Calculated properties

NbVO5 (Cm), +1.5% biaxial strain in the (001) plane; DFT-PBEsol; atomic volume: 13.2 Å^3/atom
β-TaNO; DFT (LDA); lattice parameter a: 4.929 Å; b-axis lattice constant: 5.003 Å; c: 5.150 Å; mass per unit volume: 11.20 g/cm3; mean nearest-neighbour distance: 2.014 Å; lattice parameter β (conventional cell): 99.88 deg [lab value: a = 4.967, b = 5.035, c = 5.183 Å (baddeleyite (monoclinic), 300 K, powder XRD, on the paper's own axes)]
Ni2AsSb (P-6m2), +1.5% uniaxial strain along [11-20]; DFT-PBE; density of states within about 0.2 eV of the Fermi energy: 0.534 states/eV per atom; average Fermi velocity: 5.777 10⁵ m/s; strain energy per atom: 1.324 meV/atom; uniaxial tensile stress (negative in compression): 1.591 GPa
ScTaO$_4$ (Pc); r2SCAN+rVV10; atomic volume: 10.7 Å^3/atom
Ga$_2$Al$_4$As$_3$Sb$_3$ (Cm), (100) plane strained biaxially by -1.5%; PBE+D3(BJ); average electron effective mass: 0.08 m₀
Sn$_2$GeSiO$_8$ (Cmm2), (010) plane strained biaxially by +1.5%; rigid-ion Morse (force field); atomic volume: 10.6 Å^3/atom
CoPd$_3$Cu$_2$Sn$_6$ (P$\bar{3}$m1); DFT-PBE (remark: doubtful: it includes the strain energy of another functional's geometry); enthalpy of formation: -0.24 eV per atom
double perovskite Ba2FeMoO6 (Fm-3m, #225), external pressure of 6 GPa; LAK; density of states within about 0.2 eV of the Fermi energy: 0.185 states/eV per atom; spin polarisation near the Fermi level: -100 %; largest local magnetic moment (spin contribution): 3.954 Bohr magnetons [lab value: Ba2FeMoO6 (Fm-3m): ordered moment 4.1 μB (for Fe, give or take 0.1, at 10 K, by neutron diffraction, on a powder)]
GeSi7C8 (P3m1), -2.25% uniaxial strain along [0001], other dimensions held; HSE06@PBE; calculated band-gap energy: 2.89 eV
ordered MgS$_{0.875}$Se$_{0.125}$ (P3m1), ε_[0001] = -1%, uniaxial; HSE06@PBE; calculated band-gap energy: 3.79 eV
TaNbC (P$\bar{3}$m1), +1.5% (11$\bar{2}$0) biaxial strain, out-of-plane dimension fixed; DFT (LDA); strain energy per atom: 11.30 meV/atom; avg. in-plane stress (+ = tension): 8.680 GPa
NbMo$_3$O$_8$ (C2/m); DFT-PBEsol; mean distance between the molybdenum site and the 6 closest atoms: 2.007 Å
SrCo$_2$O$_3$ (Cmmm), ferromagnetic configuration; DFT-PBEsol; magnetic moment per atom: 0.57 Bohr magnetons per atom
WSiC$_2$ (P3m1); DFT-PBEsol; enthalpy of formation: 0.20 eV per atom
Zr$_2$Fe$_4$SnC (P4/mmm); PET-OMat-S (machine-learned potential); single-crystal elastic constant C11: 234.7 GPa; single-crystal elastic constant C12: 156.9 GPa; single-crystal elastic constant C13: 150.4 GPa; single-crystal elastic constant C33: 241.8 GPa; single-crystal elastic constant C44: -183.5 GPa
BiInSeTe$_2$, two-dimensional (2D) nanosheet; DFT-PBEsol; mean nearest-neighbour distance: 2.936 Å; z$_{max}$ − z$_{min}$ of the atomic positions: 6.884 Å; lattice parameter a: 4.192 Å; mean distance between the bismuth site and the 6 closest atoms: 3.034 Å
ordered Sn$_{0.5}$Ge$_{0.5}$Pb$_3$ (P$\bar{4}$2m), +1.5% (001) biaxial strain, out-of-plane dimension fixed; TPSS; density of states within about 0.2 eV of the Fermi energy: 0.265 states/eV per atom
BSbO4 (P3121); DFT-PBE; lowest ω$_{opt}$(Γ) (< 0 if imaginary): 54.12 1/cm; relative permittivity ε$_r$ (electronic contribution, averaged over directions): 3.866; static refractive index n(0) averaged over directions: 1.966; n$_e$ − n$_o$: 0.059
ordered Ge$_{1.5}$Si$_{1.5}$N$_4$ (R3); DFT-PBE (remark: without LO-TO splitting); highest phonon wavenumber at q = 0 (without LO–TO splitting): 882 1/cm
Sc2InAlN4 (C2/m), +4.5% shear strain between [100] and [010]; vdW-DF-cx; calculated E$_g$^dir: 1.813 eV
TiMoSeTe$_3$ (P3m1), ε_[11$\bar{2}$0] = -4.5%, uniaxial; rev-vdW-DF2; calculated band-gap energy: 0.00 eV
W$_2$TaSi$_3$ (Cm); PET-OMAD-S (machine-learned potential) (remark: without LO-TO splitting); highest phonon wavenumber at q = 0 (without LO–TO splitting): 457 1/cm
BN (Fmm2); DFT (LDA); lowest ω$_{opt}$(Γ) (< 0 if imaginary): 729.6 1/cm
ordered W$_{0.75}$Mo$_{0.25}$O$_3$ (Cm), under 5 GPa pressure; DFT-PBEsol; atomic volume: 13.6 Å^3/atom
MnZn$_4$S$_5$ (P6$_3$mc); SevenNet-0 (machine-learned potential) (remark: without LO-TO splitting); highest phonon wavenumber at q = 0 (without LO–TO splitting): 299 1/cm
A15 Nb$_3$Au, +4.5% axial strain along [110] at fixed cross-section; DFT-PBEsol; calculated band-gap energy: 0.00 eV [lab value: unstrained Nb3Au (A15, Pm-3n): band gap 0 eV (a metal, no gap)]
Cu$_2$InAlO$_4$ (C2/m), (001) plane strained biaxially by -0.5%; RPBE; atomic volume: 12.6 Å^3/atom
Pr$_2$CuO$_4$ (I4/mmm); DFT-PBEsol; density of states within about 0.2 eV of the Fermi energy: 1.935 states/eV per atom; spin polarisation near the Fermi level: 96.32 %; largest local magnetic moment (spin contribution): 1.688 Bohr magnetons [lab value: ordered moment 0.4 μB (for Cu, neutron scattering)]
A15 V$_3$Al; PET-OMat-S (machine-learned potential) (remark: without LO-TO splitting); highest phonon wavenumber at q = 0 (without LO–TO splitting): 343 1/cm
B4 ZnO, +4.5% [11$\bar{2}$0]/[0001] shear strain; DFT-PBE (remark: doubtful); relative permittivity ε$_r$ (electronic contribution, averaged over directions): 4.990 [lab value: unstrained ZnO (wurtzite, P63mc): electronic permittivity 3.7 (298 K)]
K$_2$CoI$_4$ (P2$_1$/m), (001) plane strained biaxially by +1.6%; DFT-PBEsol; magnetic moment per atom: 0.43 Bohr magnetons per atom
ZnGeN$_2$ (Ima2), under 15 GPa pressure; DFT-r2SCAN; lattice parameter a: 5.499 Å; b-axis lattice constant: 6.330 Å; c: 5.157 Å; mass per unit volume: 6.143 g/cm3; mean nearest-neighbour distance: 1.815 Å; minimum distance from Zn to its nearest neighbors: 1.883 Å